First-principles data

HfTiO4 in Cmmm (on the lattice of HfGeO4) was studied in HSE06, where its bulk modulus B0 equals 290 GPa. In the lab, HfTiO4 (columbite-type (alpha-PbO2), disordered cations, Pbcn) shows a bulk modulus of 147 GPa (ceramic, 300 K, high-pressure x-ray diffraction).